Calculated properties

RbYS2 (R-3m) by PBEsol => average volume per atom 26 Å^3/atom [lab value: volume = 26.95 Å³/atom (302 K, diffraction)]
hexagonal zinc metatitanate by PBEsol => average volume per atom 10 Å^3/atom
VS2 (Pbcn) by MACE-MPA-0 (machine-learned potential) => average volume per atom 16 Å^3/atom
VHfCN (P4/mmm), ε_biax = -1% in the (001) plane by MACE-MPA-0 (machine-learned potential) => average volume per atom 11 Å^3/atom
Y3Al4N7 (C2/m) by r²SCAN => average volume per atom 11 Å^3/atom
Ti3Se2Te4 (P3m1) by PBE+D3(BJ) => average volume per atom 24 Å^3/atom
Ge2Ga2S5 (P-3m1) by LDA => average volume per atom 18 Å^3/atom
PbCuO2 (P4/nmm), +0.8% biaxial strain in the (001) plane by LDA => average volume per atom 15 Å^3/atom
Hf2TiC3 (I4/mmm) by optB88-vdW => average volume per atom 12 Å^3/atom
ScBiRu2O6 (R3) by r²SCAN+rVV10 => average volume per atom 12 Å^3/atom
kyanite (Al2SiO5) (P-1) by PBEsol => average volume per atom 9 Å^3/atom [lab value: volume = 9.14 Å³/atom (diffraction)]
Zr2TiO6 (P-3m1) by PBE => average volume per atom 11 Å^3/atom